According to GFN1-xTB (tight binding), a substitutional Si impurity at the B site (Si(B)) (site 2 of 4) in rhombohedral AlB4N5 (R3m) (6.25% Si) (remark: doubtful) has a calculated widest gap near the Fermi level of 1.220 eV. According to B3LYP, Ge substituting for Ga (site 1 of 2) in Ga2InP3 (P3m1) (1 in 8) has a calculated gap between filled and empty levels of 0.000 eV. At the GGA-PBEsol level, a neutral V vacancy in VNbO4 (Imm2) (24-atom cell, from the pure elements) shows a formation energy of 2.7 eV. At the GGA-PBE level, a nanosheet of BiSb3Se2Te4 shows an ionization potential of 5.0 eV. At the B3LYP level, trigonal ordered WSe1.25Te0.75 (P3m1) shows a calculated widest gap near the Fermi level of 1.391 eV and a calculated gap between filled and empty levels of 1.391 eV. According to GGA-PBEsol, the (010) orthorhombic Fe3NiSi2 surface (Amm2) (5.8 Å film) has a surface energy of 1.8 J/m2. At the GGA-PBE level, trigonal Na2LiCu3Cl6 (P31m) shows a density of 2.756 g/cm³, a mean distance to the nearest neighbour of 2.396 Å, a lattice constant a of 6.941 Å, a lattice constant c of 6.590 Å, a mean distance from Li to its 4 nearest neighbours of 2.352 Å and a mean distance from Na to its 4 nearest neighbours of 2.635 Å. At the GGA-PBEsol level, a substitutional Mn impurity at the Ni site (Mn(Ni)) (8-fold site) in CaCu5-type lanthanum pentanickel (1 in 30) shows a lattice constant a of 4.929 Å, a lattice constant c of 3.927 Å, a mean distance from the doped site to its 8 nearest neighbours of 2.434 Å and a change in volume per atom of 0.536 %. At the DFT-LDA level, the neutral Zn vacancy (V(Zn)) in rhombohedral ZnSiPAs (R3m) (28-atom cell, from the pure elements) shows a formation energy of 2.3 eV. At the HSE06@PBE level, the (010) surface of SnGe4Se2Te3 (Cm) (4.1 Å film) shows a calculated band gap of 1.0 eV. At the r2SCAN+D3(BJ) level, a substitutional Ge impurity at the Si site (Ge(Si)) (site 3 of 3) in trigonal PbSiC2 (P3m1) (1 in 12) (remark: doubtful: it includes the strain energy of another functional's geometry) shows a substitution energy of 0.8 eV. At the r2SCAN+SOC level, rhombohedral YLuSe2F2 (R-3m) shows a hole mass (harmonic mean over directions) of 0.432 m_e. According to GGA-PBE, triclinic ordered In2.5Ga0.5As2N (P1) has a volume of 23 Å³/atom. According to HSE, the (010) surface of InBr (Cmcm) (12.1 Å film) has a calculated smallest direct gap of 1.942 eV. In the lab, bulk InBr (Cmcm) shows a smallest direct gap of 2.33 eV (2 K, polarised reflection). According to GGA-PBE, the (11-20) rhombohedral PbSnSTe surface (R3m) (4.4 Å film) has a surface energy of 0.1 J/m2. According to WC, rocksalt titanium(III) nitride (Fm-3m) has a density of states within about 0.2 eV of the Fermi level of 0.390 states/eV per atom and a mean Fermi velocity of 7.508 10⁵ m/s.